First-principles data

At the GGA-PBEsol level, rhombohedral RbAlIn2I6 (space group #146) shows an effective mass of electrons of 1.60 mₑ.
At the r2SCAN meta-GGA level, hexagonal FeNiAs (space group #189) (remark: not the ground state) shows a magnetic moment of 0.9 Bohr magnetons per atom.
At the HSE06 hybrid DFT level, tetragonal MgLa2Y (space group #99) (+1.6% biaxial strain in the (001) plane) (remark: without LO-TO splitting) shows a highest phonon wavenumber at q = 0 (without LO–TO splitting) of 212 cm-1.
At the AM05 level, NiAgCu3 (space group Imm2) (+3% biaxial strain in the (001) plane) shows a density of states N(E) averaged over approximately E_F ± 0.2 eV of 0.432 states/eV per atom.
According to WC, monoclinic PbNb2O6 (space group #12) (remark: doubtful: it includes the strain energy of another functional's geometry) has a heat of formation of -2.4 eV/atom.
At the GGA-PBEsol level, tetragonal PdCu4 (space group #87) (+0.75% uniaxial strain along [001]) shows a density of states N(E) averaged over approximately E_F ± 0.2 eV of 0.325 states/eV per atom, a total energy per atom referenced to zero strain of 0.181 meV atom⁻¹ and a longitudinal stress in uniaxial tension (+) or compression (−) of 0.612 GPa.
According to PET-OMat-S+D3(BJ) (machine-learned potential), marcasite-type RuAs2 (space group #58) has a Tr(κ_L)/3 at room temperature of 35.25 W/(m K) and a κ_l,avg (300 K, no isotope scattering) of 37.44 W/(m K). As measured, it has a thermal conductivity of 16 W/(m K) (polycrystal, 295 K, laser flash).
At the HSE06 hybrid DFT level, tetragonal CoGa2 (space group #123) (+1% biaxial strain in the (110) plane) shows a density of states N(E) averaged over approximately E_F ± 0.2 eV of 0.404 states/eV per atom and a mean magnitude of the group velocity on the Fermi surface of 7.078 10⁵ m/s.
According to r2SCAN meta-GGA, cubic LiNbRhTl (space group #216) has a heat of formation of -0.2 eV/atom.
At the GGA-PBEsol level, orthorhombic NbV3Ni8 (space group #71) (+1% biaxial strain in the (001) plane) shows a density of states N(E) averaged over approximately E_F ± 0.4 eV of 0.781 states/eV per atom, a total energy per atom referenced to zero strain of 3.400 meV atom⁻¹ and an avg. in-plane stress (+ = tension) of 4.506 GPa.
At the HSE06 hybrid DFT level, orthorhombic Mg2ZnO3 (space group #71) (+2.4% shear strain between [010] and [100]) shows a calculated electronic band gap of 4.7 eV.
At the HSE06 hybrid DFT level, orthorhombic Ca2SnSe2S (space group #44) (remark: doubtful: it includes the strain energy of another functional's geometry) shows a mixing energy relative to Ca2SnS3 and Ca2SnSe3 in the Immm structure of 7.890 meV atom⁻¹.
According to HSE06 hybrid DFT, HfZrAl4 (space group F-43m) has a volume of 17 Å3/atom.
At the r2SCAN meta-GGA level, rhombohedral Sr2OS (space group #166) (remark: without LO-TO splitting) shows a highest phonon wavenumber at q = 0 (without LO–TO splitting) of 328 cm-1.
At the PET-MAD-S 1.6 (machine-learned potential) level, orthorhombic ZrNb2Pd3Zn6 (space group #44) shows a lowest Γ-point phonon frequency excluding acoustic modes (imaginary reported as negative) of 34.26 cm-1.
At the GGA-PBEsol level, trigonal ZnPbSnSe3 (space group #156) shows a volume of 24 Å3/atom.
According to HSE06 hybrid DFT, hexagonal AuAg3 (space group #187) has a heat of formation of 0.0 eV/atom.
At the r2SCAN meta-GGA level, LaRuGe3 (space group I4mm) shows a density of states N(E) averaged over approximately E_F ± 0.2 eV of 0.376 states/eV per atom, a ħω_p (directional average) of 3.983 eV, an ab-plane unscreened plasma frequency of 3.475 eV, a free-carrier plasma energy in the c direction of 4.842 eV, a ρ × λ (directional average) of 18.31 10⁻¹⁶ Ω m² and a basal-plane ρλ of 23.71 10⁻¹⁶ Ω m².
According to GGA-PBEsol, hexagonal InAuO2 (space group #194) (remark: without LO-TO splitting) has a highest phonon wavenumber at q = 0 (without LO–TO splitting) of 655 cm-1.
According to GGA-PBEsol, monoclinic Li3TaO4 (space group #12) (+1% biaxial strain in the (001) plane) has a lowest Γ-point phonon frequency excluding acoustic modes (imaginary reported as negative) of 89.28 cm-1, a mean electronic dielectric constant ε_∞ of 3.997 and a direction-averaged n(0) of 1.999.
At the PET-OMAD-S (machine-learned potential) level, tetragonal Y2Sc2CAs2 (space group #139) shows an incompressibility of 90 GPa.
At the r2SCAN meta-GGA level, rhombohedral MgHfO3 (space group #148) (on the lattice of CdHfO3) shows a lowest Γ-point phonon frequency excluding acoustic modes (imaginary reported as negative) of 92.95 cm-1, a mean electronic dielectric constant ε_∞ of 3.665, a direction-averaged n(0) of 1.914 and a signed birefringence (n_ε − n_ω) of -0.130.
According to MACE-MPA-0 (machine-learned potential), BaSr2ZrSn2O9 (space group P3m1) has a lowest Γ-point phonon frequency excluding acoustic modes (imaginary reported as negative) of -120.1 cm-1.
According to PBEsol+D3(BJ), tetragonal K2O (space group #136) (remark: doubtful) has a harmonic average of the effective mass of holes over crystal directions of 2.696 mₑ.
According to GGA-PBEsol, hexagonal SrHOI (space group #186) (at 6 GPa) has a lowest Γ-point phonon frequency excluding acoustic modes (imaginary reported as negative) of 37.16 cm-1, a mean electronic dielectric constant ε_∞ of 3.936, a direction-averaged n(0) of 1.984 and a signed birefringence (n_ε − n_ω) of -0.034.
According to r2SCAN+SOC, tetragonal TiTaSb (space group #139) has a heat of formation of -0.4 eV/atom.
According to HSE06 hybrid DFT, Ba4CaS5 (space group R-3m) has a lowest Γ-point phonon frequency excluding acoustic modes (imaginary reported as negative) of 45.70 cm-1.
At the GGA-PBEsol level, In2B2PSb3 (space group P3m1) shows a heat of formation of 0.3 eV/atom.
According to SevenNet-0+D3(BJ) (machine-learned potential), tetragonal RbNaCdS2 (space group #119) has an incompressibility of 25 GPa.
According to HSE06 hybrid DFT, Cu3TaS2Te2 (space group Cmm2) (+3% uniaxial strain along [010]) has a calculated minimum direct band gap of 2.599 eV.
At the GGA-PBEsol level, tetragonal SrHfO3 (space group I4/mcm) (+1.5% biaxial strain in the (110) plane) shows a lowest Γ-point phonon frequency excluding acoustic modes (imaginary reported as negative) of -71.58 cm-1, a mean electronic dielectric constant ε_∞ of 4.485 and a direction-averaged n(0) of 2.118.
According to HSE06 hybrid DFT, ReSeTe (space group P3m1) (on the lattice of CrSeTe) has a density of states N(E) averaged over approximately E_F ± 0.2 eV of 0.549 states/eV per atom, a spin polarisation of the electronic states near the Fermi level of -0.27 % and a largest local spin magnetic moment μ_spin of 1.921 μB.